DFT results

According to PET-OMAD-S (machine-learned potential), TaVGe2Si2 (space group No. 8) has a shear modulus (Hill average) of 107.5 GPa and a Young's modulus (Hill average) of 263.1 GPa. At the PBEsol level, CrMoN2 (space group No. 156) (-1.5% biaxial strain in the (0001) plane) shows a volume of 9 Å³ per atom. At the PBEsol level, stannite-type Cu2FeSnSe4 shows a net magnetic moment of 0.5 μB per atom. According to EAM (force field), ordered W0.5Mo0.5 (space group No. 65) (+2.4% biaxial strain in the (100) plane, other dimensions held) has an energy relative to the unstrained cell of 37.27 meV/atom and a mean in-plane stress, positive in tension of 14.90 GPa. At the PBEsol level, Ga4PAs2Sb (space group No. 6) (-0.5% biaxial strain in the (100) plane) shows an energy relative to the unstrained cell of 0.650 meV/atom and a mean in-plane stress, positive in tension of -0.769 GPa. According to PBEsol, tetragonal BiFeO3 has a net magnetic moment of 0.0 μB per atom. Measurements on BiFeO3 (perovskite) find a saturation moment per atom of 0.01 μB (in a saturating field, 5 K, weak ferromagnetism of canted antiferromagnet, epitaxial film, SQUID magnetometry). According to PBEsol, Ge3N4 (space group P31c) (-1% biaxial strain in the (10-10) plane) (remark: doubtful) has a hole mass (harmonic mean over directions) of 1.324 m_e. At the r2SCAN+rVV10 level, ZrGeSi2O8 (space group P3m1) (on the lattice of TiGeSi2O8) shows a mean electron effective mass of 0.69 electron masses. At the PBE level, SrCuP (space group No. 194) (remark: doubtful: it includes the strain energy of another functional's geometry) shows a formation energy of -0.8 eV per atom. According to GW (G0W0 from PBE), β-Mg2Si has a calculated band gap of 0.6 eV. In the lab, Mg2Si (Fm-3m) shows a band gap of 0.77 eV (antifluorite, 0 K). At the PBE level, Ga (space group Im-3m) shows a volume of 19 Å³ per atom. As measured, Ga (Cmcm) has a volume of 18.63 Å³/atom (220 K, diffraction). At the PBE+U level, Ba3Cr2TeO9 (space group P63mc) shows a lattice constant a of 5.809 Å and a lattice constant c of 14.37 Å. According to PBE, Cu2CdSnO4 (space group No. 164) (+1.6% biaxial strain in the (11-20) plane, other dimensions held) (remark: doubtful: the average over energy may be far from the value at the Fermi level itself, and can even change the other way) has a density of states within about 0.2 eV of the Fermi level of 0.643 states/eV per atom. According to GW (G0W0 from PBE), Li3As (space group No. 194) has a calculated smallest direct gap of 2.537 eV. According to SevenNet-0 (machine-learned potential), Li2H (space group No. 164) has a lowest optical phonon at the zone centre (negative if imaginary) of 229.7 cm⁻¹. According to EAM (force field), Ti2Ag (space group No. 139) (remark: without LO-TO splitting) has a highest zone-center phonon frequency of 242 cm⁻¹. At the GFN1-xTB (tight binding) level, GeSi7 (space group P-43m) (remark: without LO-TO splitting) shows a highest zone-center phonon frequency of 437 cm⁻¹. At the LDA level, a two-dimensional crystal of WSe2 shows a lattice constant a of 3.226 Å, a lattice constant b of 5.833 Å, a mean distance to the nearest neighbour of 2.518 Å and a height between the outermost atoms of 3.741 Å. At the r2SCAN+D3(BJ) level, ordered Ga0.75Al0.25N (space group No. 166) (+1.5% biaxial strain in the (0001) plane) shows a mean electron effective mass of 0.26 electron masses. At the PBEsol level, MgCd5Se3Te3 (space group P3m1) (+1% uniaxial strain along [0001], other dimensions held) shows a mean distance to the nearest neighbour of 2.705 Å, a shortest distance from Se to its first shell of neighbours of 2.641 Å and a longest distance from Se to its first shell of neighbours of 2.689 Å. At the PBE level, PbS2O5 (space group P21/c) (+2% biaxial strain in the (001) plane) (remark: doubtful) shows a mean electron effective mass of 1.61 electron masses. According to PBEsol, Ti5Ge3 (space group No. 193) (-3% uniaxial strain along [1-100]) has a mean transverse strain of 0.850 %. According to revTPSS, MgHg2Zn2S5 (space group No. 44) has a volume of 23 Å³ per atom. At the PBEsol level, La4Mn3FeSi4 (space group No. 25) (-1.5% biaxial strain in the (001) plane) shows a longest distance from La to its first shell of neighbours of 3.419 Å and a strain normal to the (001) plane of 2.252 %.